Calculated properties

Compound & Symmetry & System & Functional & Remark & Result & observed \\
\hline
Y2NiAlO6 & R-3, #148 & biaxially strained by +2% in the (0001) plane, cell otherwise fixed & DFT-PBEsol & - & net magnetic moment 0.10 μB per atom & - \\
ScAl3O6 & R3, #146 & biaxially strained by -1.5% in the (0001) plane & DFT (LDA) & - & mean electron effective mass 2.41 electron masses & - \\
CaCuAlSb2 & P3m1 & +1.5% biaxial strain in the (0001) plane & SevenNet-0 (machine-learned potential) & - & energy relative to the unstrained cell 3.027 meV/atom; mean in-plane stress, positive in tension 1.111 GPa & - \\
NaBa3BiO6 & R-3c & - & DFT (LDA) & - & lattice constant a 10.29 Å; lattice constant c 12.01 Å; density 6.690 g/cm³; mean distance to the nearest neighbour 2.284 Å; shortest distance from Na to its first shell of neighbours 2.457 Å; longest distance from Na to its first shell of neighbours 2.457 Å & - \\
CuTlO2 & R-3m, #166 & - & DFT-PBE & doubtful & density of states within about 0.2 eV of the Fermi level 0.490 states/eV per atom & - \\
TiSn3S7Se & - & freestanding sheet & DFT-PBEsol & - & electron affinity 6.02 eV & - \\
LaZn & Pm-3m, #221 & - & DFT (LDA) & - & volume 24.8 Å³ per atom & volume 26.37 Å³/atom (diffraction) \\
Li2OsFeN6 & R-3, #148 & at 8 GPa & DFT (LDA) & - & density of states within about 0.2 eV of the Fermi level 0.628 states/eV per atom; largest spin moment on one atom 0.003 μB & - \\
wurtzite CuI & - & - & GLLB-SC & - & calculated band gap 2.59 eV & CuI (F-43m): band gap 3.12 eV \\
Cu2InGaO4 & P-3m1 & -1.2% uniaxial strain along [1-100] & MACE-MPA-0 (machine-learned potential) & - & energy relative to the unstrained cell 0.746 meV/atom; uniaxial stress, positive in tension -1.524 GPa & - \\
SrAg2Si2 & I4/mmm & - & DFT-PBE & - & volume 20.5 Å³ per atom & volume 20.11 Å³/atom (diffraction) \\
ZrSnTe4 & - & sheet & DFT-PBEsol & - & formation energy -0.41 eV per atom & - \\
Ba2H6CoO6 & P21/c, #14 & biaxially strained by +3.6% in the (010) plane, cell otherwise fixed & DFT-PBE & - & net magnetic moment 0.20 μB per atom & - \\
K2PtH4 & I4/mmm, #139 & - & DFT-PBEsol & - & volume 17.8 Å³ per atom & - \\
Ru3IrO8 & C2/m, #12 & - & GFN1-xTB (tight binding) & - & lowest optical phonon at the zone centre (negative if imaginary) 137.6 cm⁻¹ & - \\
In2Ga2P3As & R3m, #160 & +1% uniaxial strain parallel to [0001] & GFN1-xTB (tight binding) & - & volume 24.4 Å³ per atom & - \\
Ti4Co5Ni & P4/mmm, #123 & biaxially strained by +0.5% in the (110) plane & DFT-PBEsol & doubtful & density of states within about 0.2 eV of the Fermi level 1.159 states/eV per atom; largest spin moment on one atom 0.445 μB & - \\
In2Hf2O7 & Fd-3m, #227 & at 6 GPa & HSE06@PBE & - & calculated band gap 1.88 eV & - \\
Na2CoNiO4 & P-3m1, #164 & - & SevenNet-0 (machine-learned potential) & - & lowest optical phonon at the zone centre (negative if imaginary) -54.76 cm⁻¹ & - \\
PbCNi3 & Pm-3m, #221 & - & DFT-PBEsol & - & density of states within about 0.2 eV of the Fermi level 0.680 states/eV per atom & - \\
fcc Ir & Fm-3m & -0.75% biaxial strain in the (111) plane & DFT (LDA) & - & density of states within about 0.2 eV of the Fermi level 0.868 states/eV per atom; mean Fermi velocity 8.258 10⁵ m/s; energy relative to the unstrained cell 4.452 meV/atom; mean in-plane stress, positive in tension -6.850 GPa & - \\
SrZrPd4Al4 & P4mm, #99 & - & rev-vdW-DF2 & - & density of states within about 0.2 eV of the Fermi level 0.622 states/eV per atom & - \\
HfZr2Ti2N5 & Immm, #71 & - & DFT-PBEsol & - & volume 10.8 Å³ per atom & - \\
HfRuN & Pm, #6 & fixed HfZrN cell & DFT (r2SCAN) & - & mean distance to the nearest neighbour 2.172 Å; mean distance from the Ru site to its 3 nearest neighbours 2.224 Å & - \\
Sr2ZrSnO6 & P4/mmm, #123 & - & vdW-DF-cx & doubtful: it includes the strain energy of another functional's geometry & formation energy -2.97 eV per atom & - \\
HfSnSi2O8 & I-4m2, #119 & -0.5% uniaxial strain parallel to [001] & HSE06@PBE & - & calculated smallest direct gap 4.795 eV & - \\
LaYRu6Sn4 & P6/mmm, #191 & - & vdW-DF2 & - & calculated band gap 0.00 eV & - \\
CoAgAl2 & P4/mmm, #123 & +1% uniaxial strain parallel to [001] & MACE-MPA-0 (machine-learned potential) & - & volume 13.8 Å³ per atom & - \\
Cu2InSb & P4/mmm, #123 & - & DFT-PBEsol & - & formation energy 0.21 eV per atom & - \\
orthorhombic ZnSb & Pbca & +1% uniaxial strain along [100] & DFT (r2SCAN) & - & energy relative to the unstrained cell 0.611 meV/atom; uniaxial stress, positive in tension 0.790 GPa & - \\
PbTiO3 & Amm2, #38 & - & DFT (LDA) & - & calculated smallest direct gap 2.209 eV & - \\
YZnGaO4 & R3m, #160 & biaxially strained by +0.8% in the (10-10) plane & DFT-PBEsol & - & calculated band gap 2.30 eV & - \\